First-principles data

compound & symmetry & system & functional & remark & result & experimental value \\
\hline
Ag2HgSiTe4 & I-42m & (102) surface & r2SCAN & on (102), O next to Si, H to Te & r2SCAN activation energy for dissociation of adsorbed H$_2$O 0.48 eV; H$_2$O dissociation TS energy (r2SCAN) -0.25 eV; r²SCAN co-adsorption energy of adjacent H$_2$O fragments -1.08 eV & - \\
orthorhombic BaIBr & Pnma & - & r²SCAN+rVV10 & - & calculated energy gap 3.87 eV & band gap 5.58 eV (measured exciton peak) \\
tetragonal RuIn$_3$ & P4$_2$/mnm & - & r2SCAN & - & atomic volume 22.5 A^3/atom & - \\
V20GaSi4C7 & Cmm2 & (011) surface & r2SCAN & - & surface formation energy 2.69 J/m^2 & - \\
triclinic Sr$_7$MgAl$_{16}$Si$_{16}$O$_{64}$ & P1 & - & r2SCAN & - & formation energy -3.23 eV atom⁻¹ & - \\
cubic Co$_4$Ga$_3$Ge & Im$\bar{3}$m & (110) facet & RPBE & - & ΔE_N (RPBE) 0.58 eV & - \\
tetragonal AuInSe$_2$ & I$\bar{4}$2m & - & the study of doping limits (r²SCAN+rVV10, against HSE06's band edges) & - & depth of the n-type pinning level below the bottom of the conduction band 0.66 eV & - \\
monoclinic Mg$_2$Te$_3$O$_8$ & C2/c & - & r2SCAN & - & net magnetic moment μ 0.00 μB/atom & - \\
monoclinic ZrNi$_3$As$_2$ & C2/m & (100) facet, non-spin-polarized & r²SCAN+rVV10 & - & surface formation energy 1.56 J/m^2 & - \\
Zr2Be17 & R-3m & (21-31) surface & r²SCAN+rVV10 & - & surface formation energy 2.97 J/m^2 & - \\
IrO2 & Pa-3 & - & r2SCAN & - & smallest unscreened plasma frequency for any polarisation direction 3.12 eV; intraband plasma frequency maximised over crystal directions 3.12 eV; plasma frequency along the a axis 3.12 eV; plasma energy along the b direction 3.12 eV; plasma frequency ω$_p$ along c 3.12 eV; r.m.s. velocity on the Fermi surface 2.77 10⁵ m/s & - \\
Na2AuSb & Cmcm & - & r²SCAN+rVV10 & - & atomic volume 25.1 A^3/atom & volume 25.62 Å³/atom (diffraction) \\
monoclinic CrTaSe$_5$ & P2$_1$/m & - & r²SCAN+rVV10 & - & ρ 6.91 g/cm³; signed distance to the hull of all other phases (positive above) -6 meV atom⁻¹; cohesive energy 4.40 eV atom⁻¹; total DOS at the Fermi energy 0.19 per eV per atom & - \\
hexagonal CaCuAs & P6$_3$/mmc & - & r2SCAN & - & atomic volume 19.8 A^3/atom & - \\
tetragonal YSiO & P4/nmm & - & r2SCAN & - & bulk modulus 94 GPa & - \\
orthorhombic Ti$_3$RhN & Cmcm & O interstitial & r2SCAN & - & binding energy of a single interstitial O atom 3.35 eV; relaxation volume of one O interstitial 5.5 Å3; change in total magnetic moment of the cell on adding one O atom 0.00 μ_B & - \\